Calculations on SrZn2O3 (space group Immm, No. 71) with PBE0 yield a theoretical least direct gap of 4.33 eV, a density of 5.97 g/cm³ and an energy above competing phases of 45 meV/atom.
With HSE06, we obtain for SrPrCuGaO5 (space group Cc, No. 9) (remark: 4f levels left out) a theoretical least direct gap of 3.79 eV and a theoretical band gap with spin-orbit coupling of 3.05 eV.
With HSE06, we obtain for CdGaON (space group Pca21, No. 29) a theoretical least direct gap of 1.68 eV.
Calculations on KCuZrSe3 (space group Cmcm, No. 63) with r2SCAN yield a theoretical least direct gap of 0.51 eV. Measurements on it find a band gap of 0.9 eV (powder, diffuse reflectance).
Calculations on CsCuHfTe3 (space group P21/m, No. 11) with HSE06 yield a theoretical least direct gap of 0.69 eV and a theoretical band gap with spin-orbit coupling of 0.51 eV.
With HSE06, we obtain for ZnIn2SnO6 (space group R3, No. 146) a theoretical least direct gap of 3.04 eV.
With HSE06, we obtain for Ba2Sc2O5 (space group Pbam, No. 55) a theoretical least direct gap of 4.32 eV and a theoretical band gap with spin-orbit coupling of 4.17 eV.
With HSE06, we obtain for RbSn (space group I41/acd) a theoretical least direct gap of 1.32 eV.
Calculations on chalcopyrite AgGaTe2 with HSE06+D3 yield a theoretical least direct gap of 1.39 eV, a density of 6.15 g/cm³ and an energy above competing phases of -19 meV/atom. Experimentally, AgGaTe2 (I-42d) has a band gap of 1.32 eV (chalcopyrite, 300 K) and a density of 6.05 g/cm³ (chalcopyrite, X-ray).
With HSE06, we obtain for ordered Cd0.5Zn0.5SnAs2 (space group I-4, No. 82) a theoretical least direct gap of 0.51 eV.
With HSE06, we obtain for KNa2VO4 (space group I-42m, No. 121) a theoretical least direct gap of 5.55 eV.
With HSE06, we obtain for NaBaLaWO6 (space group Pnnn, No. 48) a theoretical least direct gap of 4.15 eV, a theoretical band gap with spin-orbit coupling of 4.09 eV, a density of 6.40 g/cm³ and an energy above competing phases of 74 meV/atom.
Calculations on tellurobismuthite (Bi2Te3) with HSE06 yield a theoretical least direct gap of 0.91 eV. Experiment gives it a smallest direct gap of 0.18 eV.
Calculations on Li8CeO6 (space group R-3, No. 148) with HSE06 yield a theoretical least direct gap of 4.71 eV, a density of 3.37 g/cm³ and an energy above competing phases of 12 meV/atom.
Calculations on SrCaCoN2 (space group C2/m, No. 12) with HSE06 yield a theoretical least direct gap of 1.82 eV.
With HSE06, we obtain for Cu3AsSe2S2 (space group C2, No. 5) a theoretical least direct gap of 0.37 eV.
Calculations on Hf3ZrO8 (space group I-42m) with HSE06 yield a theoretical least direct gap of 6.16 eV, a theoretical band gap with spin-orbit coupling of 6.17 eV, a density of 9.42 g/cm³ and an energy above competing phases of 46 meV/atom.
Calculations on Bi2Sn3Se6 (space group R-3m, No. 166) with HSE06 yield a theoretical least direct gap of 0.43 eV and a theoretical band gap with spin-orbit coupling of 0.05 eV.
Calculations on alpha-BaZn2As2 with HSE06 yield a theoretical least direct gap of 0.78 eV.
Calculations on chalcopyrite BeSnAs2 (space group I-42d, No. 122) with HSE06+D3 yield a theoretical least direct gap of 1.42 eV, a density of 5.45 g/cm³ and an energy above competing phases of -72 meV/atom.
Calculations on InSb3Se6 (space group P21/m, No. 11) with HSE06 yield a theoretical least direct gap of 0.64 eV and a theoretical band gap with spin-orbit coupling of 0.60 eV.
Calculations on HgTi2O5 (space group Cmcm, No. 63) with HSE06 yield a theoretical least direct gap of 4.18 eV, a theoretical band gap with spin-orbit coupling of 4.00 eV, a density of 5.19 g/cm³ and an energy above competing phases of 104 meV/atom.
With HSE06, we obtain for Cu3PSe4 (space group I-42m, No. 121) a theoretical least direct gap of 1.01 eV. Experimentally, Cu3PSe4 (Pmn21) has an optical gap of 1.4 eV (at room temperature, by diffuse reflectance, on a powder).
Calculations on SrCdS2 (space group Pnma, No. 62) with HSE06 yield a theoretical least direct gap of 2.69 eV.